DFT results

Al2TaW (Pm) was studied in HSE03, where its computed bandgap energy equals 0.0 eV.

Within mBJ, CsLiZn2P2 (P-3m1) is found to have a computed bandgap energy of 1.8 eV.

Within HSE, chalcopyrite copper gallium diselenide (+0.5% (100) biaxial strain) is found to have a computed bandgap energy of 1.3 eV. When unstrained CuGaSe2 (chalcopyrite, I-42d) is measured, the band gap is 1.63 eV (298 K).

cadmium silicon phosphide (Pna21) (constrained to the ZnSiP2 lattice) was studied in sX-LDA, where its computed bandgap energy equals 2.1 eV. In the lab, unstrained CdSiP2 (I-42d) shows a band gap of 2.2 eV.